First-principles data

When a substitutional Ir impurity at the Ru site (site 1 of 2) in Cu3RuO6 (R-3) (1 out of 4) is calculated with DFT-PBEsol, the DOS near EF (about ±0.4 eV) is 0.639 states/eV per atom, the spin polarization P close to the Fermi level is 6.10 %, the total magnetization of the cell is 3.036 μB and the maximum site-projected spin moment is 0.683 μB.
We ran DFT-PBEsol on Hf6Sc9As2N10 (Cm) (well-separated dopants) and found that its DOS near EF (about ±0.4 eV) is 0.326 states/eV per atom and its pair interaction energy (negative = attractive) is -0.515 eV.
When the neutral Fe vacancy in Fe2RuBa3O9 (P-3m1) (supercell of 30 atoms) is calculated with DFT-HSE06, the DOS near EF (about ±0.4 eV) is 0.230 states/eV per atom, the spin polarization P close to the Fermi level is 65.10 %, the total magnetization of the cell is 16 μB and the maximum site-projected spin moment is 3.948 μB.
When Zr substituting for Nb (next to 4 Nb and 12 V) in Nb3V8Mo (P3m1) (1 in 9) is calculated with r2SCAN+D3(BJ)-ATM, the DOS near EF (about ±0.4 eV) is 0.886 states/eV per atom.
When a neutral Mn-on-Ga antisite in MnFeGa (I4mm) (27-atom cell) is calculated with DFT-r2SCAN, the DOS near EF (about ±0.4 eV) is 1.008 states/eV per atom, the spin polarization P close to the Fermi level is -23.38 %, the total magnetization of the cell is 46.18 μB and the maximum site-projected spin moment is 2.934 μB.
When the neutral Ca vacancy in Ga2Pt2Ca (P4/nmm) (supercell of 30 atoms) is calculated with DFT-PBEsol, the DOS near EF (about ±0.4 eV) is 0.409 states/eV per atom.
When the neutral La vacancy (3-fold site) in La3P2 (R-3m) (supercell of 35 atoms) is calculated with r2SCAN+SOC, the DOS near EF (about ±0.4 eV) is 0.799 states/eV per atom.
When PdAu6 (P4/mmm) is calculated with BLYP, the DOS near EF (about ±0.4 eV) is 0.257 states/eV per atom.
When Ta substituting for Ti in WTiC2 (Pmm2) (1 in 8) is calculated with HSE12s, the DOS near EF (about ±0.4 eV) is 0.425 states/eV per atom.
We ran DFT-PBEsol on a neutral In vacancy in Pt2CuIn (I4/mmm) (32-atom cell) and found that its DOS near EF (about ±0.4 eV) is 0.356 states/eV per atom.
We ran DFT-HSE06 on a substitutional Cl impurity at the O site (next to 2 Bi and 2 In) in BiIn2O5 (C2/c) (1 out of 20) (remark: doubtful: the average over energy may be far from the value at the Fermi level itself, and can even change the other way) and found that its DOS near EF (about ±0.4 eV) is 0.074 states/eV per atom.
We ran DFT (LDA) on filled β-Mn-type Ni2Mo3N (remark: doubtful: the average over energy may be far from the value at the Fermi level itself, and can even change the other way) and found that its DOS near EF (about ±0.4 eV) is 0.646 states/eV per atom.
When B substituting for O in La5Si3O (P63/mcm) (1 in 4) is calculated with HSEsol, the DOS near EF (about ±0.4 eV) is 0.431 states/eV per atom.
When a neutral Au interstitial in AuSbTe2 (Cmmm) (supercell of 32 atoms) is calculated with rev-vdW-DF2, the DOS near EF (about ±0.4 eV) is 0.491 states/eV per atom.
When a substitutional Pb impurity at the Al site in Al2C (P63/mmc) (1 out of 36) is calculated with HSEsol+SOC, the DOS near EF (about ±0.4 eV) is 0.106 states/eV per atom.
We ran DFT-HSE06 on Zn substituting for Al in V7Al (R-3m) (1 in 4) and found that its DOS near EF (about ±0.4 eV) is 0.858 states/eV per atom.
When Sb substituting for Bi in Cu4Sn3Bi (Pmm2) (1 in 4) is calculated with DFT (LDA), the DOS near EF (about ±0.4 eV) is 0.356 states/eV per atom.
We ran MS0 on A15 Nb3Ga (Pm-3n) and found that its DOS near EF (about ±0.4 eV) is 1.167 states/eV per atom.
We ran r2SCAN+rVV10 on a neutral Ti-on-Si antisite in TiNi2Si2 (I4/mmm) (25-atom cell) and found that its DOS near EF (about ±0.4 eV) is 0.651 states/eV per atom.
We ran DFT-r2SCAN on the neutral Ge vacancy in Ru3Mo2Si3Ge2 (P2/m) (supercell of 30 atoms) and found that its DOS near EF (about ±0.4 eV) is 0.486 states/eV per atom.
We ran r2SCAN+D3(BJ)-ATM on NbSe2 (P63/mmc) and found that its DOS near EF (about ±0.4 eV) is 0.605 states/eV per atom.
When Te substituting for S in NbMoSSe3 (Pmm2) (1 in 4) is calculated with rVV10, the DOS near EF (about ±0.4 eV) is 0.575 states/eV per atom.
When V2MgO4 (R3m) is calculated with DFT-r2SCAN, the DOS near EF (about ±0.4 eV) is 0.336 states/eV per atom, the spin polarization P close to the Fermi level is 99.98 % and the maximum site-projected spin moment is 1.636 μB. Measurements on V2MgO4 (tetragonally distorted spinel, I-4m2) find an ordered moment of 0.47 μB (for V, neutron diffraction).
We ran DFT-PBEsol on NbVO4 (Pmma) and found that its DOS near EF (about ±0.4 eV) is 0.458 states/eV per atom, its spin polarization P close to the Fermi level is 40.36 % and its maximum site-projected spin moment is 1.122 μB.
When Al2Cu2Ca (I4/mmm) is calculated with HISS, the DOS near EF (about ±0.4 eV) is 0.373 states/eV per atom.
When a neutral Co-on-Zr antisite (site 1 of 2) in HfZr3Co4 (Pmmm) (32-atom cell) is calculated with DFT-r2SCAN, the DOS near EF (about ±0.4 eV) is 0.506 states/eV per atom, the spin polarization P close to the Fermi level is 55.32 %, the total magnetization of the cell is 17.62 μB and the maximum site-projected spin moment is 2.139 μB.
We ran DFT-HSE06 on a substitutional W impurity at the Hf site in ZrHfN2 (Pmmn) (1 out of 8) and found that its DOS near EF (about ±0.4 eV) is 0.236 states/eV per atom.
We ran r2SCAN+rVV10 on S substituting for C in Fe2CoGaC (P2/m) (1 in 6) and found that its DOS near EF (about ±0.4 eV) is 0.543 states/eV per atom, its spin polarization P close to the Fermi level is -40.38 %, its total magnetization of the cell is 31.98 μB and its maximum site-projected spin moment is 2.285 μB.
When the neutral F vacancy (site 1 of 2) in Pd2CsF5 (C2/c) (supercell of 32 atoms) is calculated with DFT-HSE06, the DOS near EF (about ±0.4 eV) is 0.179 states/eV per atom.
When the neutral Sc vacancy in IrSc3Y3Te2 (P31m) (supercell of 27 atoms) is calculated with DFT-r2SCAN, the DOS near EF (about ±0.4 eV) is 0.787 states/eV per atom.
We ran DFT (LDA) on a substitutional Ga impurity at the B site (site 1 of 3) in YB4 (P4/mbm) (1 out of 32) and found that its DOS near EF (about ±0.4 eV) is 0.128 states/eV per atom.
When Ta2WMo3N4 (P4mm) is calculated with DFT-PBEsol, the DOS near EF (about ±0.4 eV) is 0.305 states/eV per atom.